{"compound": "orthorhombic GeS", "space_group": "Pnma", "method": "r2SCAN+rVV10", "volume [Å³ per atom]": 21, "observed": "volume = 20.48 Å³/atom (diffraction)"}
{"compound": "orthorhombic SrHfO₃", "space_group": "Pnma", "system": "temperature: 300", "method": "Boltzmann equation in PET-MAD, on a structure that the potential relaxed and DFT didn't", "share of the lattice thermal conductivity that is tunnelling between modes at 300 K by the Boltzmann equation in a learned potential [%]": 13.93, "share of the heat-carrying phonons' scattering that is by four-phonon collisions at 300 K by the Boltzmann equation in a learned potential [%]": 8.7, "free path beyond which half of the heat is carried at 300 K by the Boltzmann equation in a learned potential [nm]": 9.0, "lattice thermal conductivity along a at 300 K by the Boltzmann equation in a learned potential [W/(m K)]": 3.98, "lattice thermal conductivity along b at 300 K by the Boltzmann equation in a learned potential [W/(m K)]": 4.77, "lattice thermal conductivity along c at 300 K by the Boltzmann equation in a learned potential [W/(m K)]": 4.14, "observed": "thermal conductivity = 5.2 W/(m K) (orthorhombic perovskite, ceramic, 298 K, corrected to 100% density), thermal conductivity = 5.125 W/(m K) (polycrystal, 300 K)"}